Simulation summary

DFT-r2SCAN predicts that BaCo2Pb2 (I4/mmm) has a total magnetic moment per atom of 0.58 μB per atom.
MACE-MPA-0 (machine-learned potential) gives orthorhombic Sr₁₂Ag₂TlIn (Cmmm) (remark: without LO-TO splitting) a highest phonon wavenumber at q = 0 (without LO–TO splitting) of 107 cm^-1.
DFT-PBEsol predicts that NiZn2O4 (Imma) (-2.25% biaxial strain in the (010) plane, other dimensions held) (remark: doubtful: the average over energy may be far from the value at the Fermi level itself, and can even change the other way) has an electronic density of states near the Fermi level (within about 0.4 eV) of 0.377 states/eV per atom.
rVV10 predicts that TiZr2S2Se4 (P3m1) (at 0.5 GPa) (remark: doubtful: the gap is so narrow that the bands may be crossed or inverted) has a computed VBM–CBM gap of 0.02 eV.
DFT-r2SCAN predicts that hexagonal La₆CuAuAl₆Si₄ (P6̄2m) ((0001)-plane biaxial strain: +1.5%) has an electronic density of states near the Fermi level (within about 0.4 eV) of 0.446 states/eV per atom, an E(ε) − E(0) of 3.676 meV per atom and a mean in-plane stress (negative in compression) of 1.617 GPa.
DFT-PBEsol gives ZrTi2NiSi4 (Pm) a minimum first-shell coordination distance d_min of Si of 2.234 angstrom and a longest Si bond length in the first coordination shell of 2.763 angstrom.
DFT-HSE06 gives Hf3InP (Cmcm) (+0.8% uniaxial strain along [010]) an electronic density of states near the Fermi level (within about 0.2 eV) of 0.512 states/eV per atom.
As measured, TiPtSn (F-43m) has a volume of 19.48 Å³/atom (diffraction). DFT (LDA) predicts that hexagonal TiPtSn (P6₃/mmc) has a V/N of 16.9 Å³ per atom.
r2SCAN+D3(BJ) gives NbOBrI2 (C2/m) (at 1 GPa) a V/N of 28.0 Å³ per atom.
When C12H8AgN5O3 (C2) is measured, the volume is 11.46 Å³/atom (293 K, diffraction). r2SCAN+D3(BJ) predicts that monoclinic C₁₂H₈AgN₅O₃ (C2) has a V/N of 10.7 Å³ per atom.
MACE-MPA-0 (machine-learned potential) gives orthorhombic V₂WSi₆ (C222) (uniaxial strain ε = +1% along [001]) a V/N of 13.0 Å³ per atom.
In experiments on BaHfN2 (P4/nmm), a = 4.128, c = 8.382 Å (powder, diffraction). DFT-HSE06 gives tetragonal BaHfN₂ (P4/nmm) a cell parameter a of 4.107 angstrom, a c-axis length of 8.402 angstrom, a D_calc of 8.056 g/cm3 and a mean nearest-neighbour distance of 2.224 angstrom.
DFT (LDA) gives cubic VO (vanadium monoxide) (F4̄3m) (remark: not the ground state) an electronic density of states near the Fermi level (within about 0.4 eV) of 1.036 states/eV per atom, a near-EF spin polarization of 54.73 % and a highest spin moment of any atom of 1.520 Bohr magnetons.
DFT-HSE06 predicts that Ge6SSeTe4 (P-3m1) has a computed VBM–CBM gap of 0.53 eV.
DFT-r2SCAN gives monoclinic WCr₁₀ (C2/m) ((010)-plane biaxial strain: +0.5%) a longest W bond length in the first coordination shell of 2.929 angstrom and an εzz (z normal to the (010) plane) of -0.273 %.
vdW-DF3-opt2 predicts that PbZrN2 (R-3m) has a formation energy of -0.79 eV atom⁻¹.
DFT (LDA) predicts that orthorhombic SnPbTi₂O₆ (Amm2) has a computed min. direct gap of 1.545 eV.
DFT-PBEsol predicts that rhombohedral Al₄NPSb₂ (R3m) has an electronic density of states near the Fermi level (within about 0.2 eV) of 0.188 states/eV per atom.
MACE-MPA-0 (machine-learned potential) predicts that triclinic Ti₄NbW₃Cu₄ (P1̄) has a vt (polycrystal) of 2.707 km/s and a Debye characteristic temperature from elastic data of 365.2 K.
DFT-PBEsol predicts that orthorhombic ordered Sn₀.₁₂₅Ge₀.₇₅Si₀.₁₂₅ (Amm2) has a Debye characteristic temperature from elastic data of 330.9 K.
DFT (LDA) predicts that cubic TiIrCoCu (F4̄3m) has a V/N of 12.4 Å³ per atom.
N12 predicts that hexagonal Fe₆GaGe (P6̄m2) has an electronic density of states near the Fermi level (within about 0.2 eV) of 0.699 states/eV per atom, a near-EF spin polarization of -15.83 % and a highest spin moment of any atom of 2.082 Bohr magnetons.
LAK gives Cu5Al2 (I4/mmm) (at 2.5 GPa) an electronic density of states near the Fermi level (within about 0.2 eV) of 0.243 states/eV per atom.
SevenNet-0 (machine-learned potential) gives alpha-AgGaO2 (R-3m) a formation energy of -1.26 eV atom⁻¹.
PET-OMat-S (machine-learned potential) predicts that tetragonal SrAu₂Ga₂ (P4/nmm) (3 GPa) has a V/N of 21.2 Å³ per atom.
DFT-r2SCAN predicts that cubic ordered Nb₃In₀.₅Ga₀.₅ (Pm3̄) (uniaxial strain ε = -1.2% along [111]) has a V/N of 17.9 Å³ per atom.
optB88-vdW gives hexagonal BaCaPH (P6₃mc) a Hill shear modulus of 16.34 GPa, a Young's modulus (Voigt–Reuss–Hill average) of 42.34 GPa, an elastic tensor component C11 of 65.09 GPa, an elastic tensor component C12 of 29.82 GPa and an elastic tensor component C13 of 28.32 GPa.
As measured, Ga2O3 (C2/m) has a density of 5.88 g/cm³ (β, X-ray density) and a = 4.982, c = 13.433 Å (298 K, on the paper's own axes). DFT-PBEsol predicts that β-gallium(III) oxide has a D_calc of 5.884 g/cm3, a mean nearest-neighbour distance of 1.868 angstrom, a cell parameter a of 12.28 angstrom, a b lattice parameter of 3.050 angstrom, a c-axis length of 5.813 angstrom and an angle β between the conventional lattice vectors a and c of 103.7 degrees.
DFT (LDA) predicts that RbAlS2 (Ama2) (remark: doubtful) has a hole effective mass (harmonic mean over directions) of 1.803 m₀.
DFT-PBEsol gives tetragonal Lu₃Ru₂Al (P4/mmm) ((001)-plane biaxial strain: -1.2%) an electronic density of states near the Fermi level (within about 0.2 eV) of 0.531 states/eV per atom, an E(ε) − E(0) of 3.268 meV per atom and a mean in-plane stress (negative in compression) of -2.098 GPa.
DFT-r2SCAN gives monoclinic AlGaSSe₂ (Cm) (Cm ordered phase, 57% dissimilar pairs) a V/N of 24.3 Å³ per atom.
DFT-PBEsol gives Mn2Fe2PtNi3 (C2/m) a D_calc of 10.59 g/cm3, a mean nearest-neighbour distance of 2.534 angstrom, a cell parameter a of 8.821 angstrom, a b lattice parameter of 5.072 angstrom, a c-axis length of 5.068 angstrom and an angle β between the conventional lattice vectors a and c of 124.9 degrees.